Computed values

## Hf3Pt3Ge2C [#119], cell parameters taken from Ti3Pt3Ge2C
mBEEF results
theoretical band gap E_g: 0.33 eV

## ZnLi2SiS4 [#31]
GGA-PBEsol results
remark: doubtful
hole eff. mass (directional harmonic avg.): 1.280 m_e

## NbVFe [Imma]
HSEsol results
remark: without LO-TO splitting
highest phonon wavenumber at q = 0 (without LO–TO splitting): 425 cm-1

## MoCu [#51]
r²SCAN+rVV10 results
theoretical band gap E_g: 0.00 eV

## Pd5Al [C2/m], on the lattice of Pd5Sn
HISS results
theoretical band gap E_g: 0.00 eV

## In3AlAs3Sb [Pmm2]
r2SCAN meta-GGA results
remark: without LO-TO splitting
highest phonon wavenumber at q = 0 (without LO–TO splitting): 328 cm-1

## InGaZnO4 [R3m]
evGW0@PBEsol results
theoretical band gap E_g: 3.19 eV
experiment: InGaZnO4 (phase not stated): band gap 3.4 eV

## Y2CrN [R-3m], +3% biaxial strain in the (0001) plane, other dimensions held
GGA-PBEsol results
remark: without LO-TO splitting
highest phonon wavenumber at q = 0 (without LO–TO splitting): 334 cm-1

## ordered MgS0.2Se0.8 [#71], under 8 GPa pressure
PBEsol+D3(BJ) results
theoretical band gap E_g: 2.03 eV

## Ca4O3S [I-42m], at 12 GPa
HISS results
theoretical band gap E_g: 5.81 eV

## alpha-PbO2-type SnO2 [Pbcn], +2.4% biaxial strain in the (001) plane, other dimensions held
r2SCAN meta-GGA results
remark: without LO-TO splitting
highest phonon wavenumber at q = 0 (without LO–TO splitting): 689 cm-1
experiment: unstrained SnO2 (rutile, P42/mnm): highest zone-centre phonon 779.5 cm⁻¹ (powder, 80 K, Raman spectroscopy)

## TiVSi [P4/nmm]
HSEsol results
frequency of the lowest Γ-point optical mode (negative values denote imaginary frequencies): 173.9 cm-1

## GeS2 [I-42d], at 4 GPa
r2SCAN meta-GGA results
volume per atom: 21.0 Å³/atom
experiment: GeS2 (I-42d) at ambient pressure: volume 22.88 Å³/atom (diffraction)

## PbNb2GaSb2 [#115], cell parameters taken from GeNb2GaSb2
HSE06 hybrid DFT results
frequency of the lowest Γ-point optical mode (negative values denote imaginary frequencies): 91.37 cm-1

## RbAgS [P63/mmc]
HSE06 hybrid DFT results
theoretical minimum direct band gap: 1.331 eV

## GaAlTe2Se [#9]
DFT-LDA results
GaAlSe3–GaAlTe3 mixing energy (Cc endmembers as reference): 5.825 meV per atom